First-principles data

Q: What does DFT-PBEsol give for Mg3ZrRh4 (R-3m) (remark: without LO-TO splitting)?
A: The highest Γ-point phonon frequency is 315 cm⁻¹.

Task: estimate the MVS result for K2HfCl2I4 (C2/m) (-1.2% uniaxial strain along [001]).
Answer: calculated electronic band gap 2.84 eV

Q: What does DFT-HSE06 give for rhombohedral Hg₃Zn₂SeTe₄ (R3m)?
A: The E_f is -0.40 eV/atom.

Task: estimate the PET-OMat-S+D3(BJ) (machine-learned potential) result for triclinic BaAg₂SiS₃Se (P1).
Answer: lowest zone-center optical phonon frequency (negative if imaginary) 20.20 cm⁻¹

Q: What does HISS give for orthorhombic Ta₃Rh₅ (Cmmm)?
A: The electronic density of states near the Fermi level (within about 0.4 eV) is 0.404 states/eV per atom.

Q: What does DFT-HSE06 give for rhombohedral CdHgO₂ (R-3m)?
A: The atomic volume is 16.6 A^3/atom.
Experimentally, CdHgO2 (C2/m) has a volume of 15.04 Å³/atom (diffraction).

Task: estimate the DFT-HSE06 result for orthorhombic W₃Ge₂Si₄ (C222) (remark: doubtful: the gap is so narrow that the bands may be inverted).
Answer: directionally averaged hole effective mass (harmonic mean) 0.448 m₀

Q: What does DFT-HSE06 give for hexagonal Y₂O₃ (P6₃/mmc)?
A: The calculated electronic band gap is 4.96 eV.
As measured, Y2O3 (Ia-3) has a band gap of 5.6 eV (approximate value).

Q: What does PET-MAD-S 1.6 (machine-learned potential) give for Mg3Zn2Se2Te3 (R3m) (+3% biaxial strain in the (10-10) plane, other dimensions held)?
A: The energy difference ΔE with respect to the unstrained lattice is 15.60 meV/atom and the average of the two in-plane principal stresses (tension taken as positive) is 2.711 GPa.

Q: What does DFT-PBEsol give for SiSn (P63mc) (+1% biaxial strain in the (0001) plane)?
A: The calculated direct band gap is 0.167 eV.

Q: What does r²SCAN+SOC give for Cs4KH5 (R-3m) (remark: doubtful)?
A: The conduction-band effective mass is 0.50 m₀.

Q: What does rVV10 give for H2SeCl (P1) (at 2 GPa)?
A: The calculated direct band gap is 2.376 eV.

Task: estimate the DFT-PBEsol result for orthorhombic La₂Ir₂Au (Immm).
Answer: electronic density of states near the Fermi level (within about 0.2 eV) 0.700 states/eV per atom, ħω_p (directional average) 3.845 eV and ρ × λ (directional average) 15.93 10⁻¹⁶ Ω m²

Task: estimate the GLLB-SC result for rhombohedral BaPbTe₂ (R-3m).
Answer: directionally averaged hole effective mass (harmonic mean) 0.488 m₀

Task: estimate the DFT-r2SCAN result for rhombohedral CdAlSbSe (R3m) (-3.6% isotropic strain within the (0001) plane).
Answer: energy difference ΔE with respect to the unstrained lattice 26.38 meV/atom and average of the two in-plane principal stresses (tension taken as positive) -4.117 GPa

Task: estimate the DFT-PBEsol result for cubic NiPt₃Al₈ (Pm-3m).
Answer: E_f -0.76 eV/atom

Task: estimate the MS1 result for monoclinic GaAl₂B₂N₅ (Cm) (remark: doubtful: it includes the strain energy of another functional's geometry).
Answer: E_f -0.93 eV/atom

Q: What does DFT-PBEsol give for orthorhombic SrPb₄Se₄S (Immm)?
A: The E_f is -0.85 eV/atom.

Q: What does DFT-PBEsol give for HfNbTa2Ge2 (Cmcm)?
A: The lowest zone-center optical phonon frequency (negative if imaginary) is -49.16 cm⁻¹.

Q: What does DD-RSH-CAM give for ilmenite-type LiNbO3 (R-3) (-0.5% biaxial strain in the (0001) plane)?
A: The calculated direct band gap is 6.918 eV.
When unstrained LiNbO3 (R3c) is measured, the smallest direct gap is 3.9 eV (single crystal, 298 K, direct transition).

Task: estimate the DFT-HSE06 result for tetragonal LaP₂O₄I (P4/mmm).
Answer: atomic volume 15.4 A^3/atom

Q: What does MS0 give for Cd2Ge2PSbAs2 (C2)?
A: The atomic volume is 25.9 A^3/atom.

Q: What does DFT-PBEsol give for tetragonal Pb₇SnS₈ (P4/mmm)?
A: The C44 is 19.44 GPa, the Poisson's ratio (Voigt–Reuss–Hill average) is 0.271, the aggregate compressional wave velocity V_P is 3.724 km/s, the isotropic aggregate V_S is 2.088 km/s and the θ_D^el is 235.1 K.

Q: What does PET-OMat-S (machine-learned potential) give for tetragonal Ti₃RePd₂ (P4/mmm)?
A: The Voigt–Reuss–Hill shear modulus is 46.00 GPa, the E_Hill is 126.2 GPa, the C11 is 229.6 GPa, the C12 is 136.1 GPa, the C13 is 146.3 GPa and the C33 is 173.2 GPa.

Q: What does r²SCAN+rVV10 give for orthorhombic BN (Fmm2)?
A: The calculated electronic band gap is 3.89 eV.
When BN (hexagonal (α-BN), P63/mmc) is measured, the band gap is 6.0 eV (approximate).

Q: What does DFT-r2SCAN give for rhombohedral InGa₂Zn (R-3m)?
A: The E_f is 0.11 eV/atom.

Q: What does SevenNet-l3i5 (machine-learned potential) give for cubic ZrIrCuAl (F-43m)?
A: The lowest zone-center optical phonon frequency (negative if imaginary) is 67.19 cm⁻¹.

Task: estimate the PET-OMAD-S (machine-learned potential) result for Rb2MgGeTe4 (I-42m).
Answer: K_0 18 GPa

Q: What does DFT-HSE06 give for tetragonal GaBP₂ (P-4m2) (under 2 GPa pressure)?
A: The atomic volume is 15.4 A^3/atom.

Q: What does MACE-MPA-0 (machine-learned potential) give for rhombohedral Mn₂CuMoO₆ (R3)?
A: The Voigt–Reuss–Hill shear modulus is 22.46 GPa, the E_Hill is 61.69 GPa, the C11 is 150.9 GPa, the C12 is 96.03 GPa, the C13 is 43.97 GPa and the C33 is 98.95 GPa.

Q: What does DFT-r2SCAN give for Ni4ZnCuAl2 (Cmmm)?
A: The K_0 is 180 GPa.

Task: estimate the GFN1-xTB (tight binding) result for In5AlP6 (P-4m2).
Answer: Voigt–Reuss–Hill shear modulus 26.70 GPa, E_Hill 70.97 GPa, C11 110.4 GPa, C12 41.64 GPa, C13 57.25 GPa and C33 88.83 GPa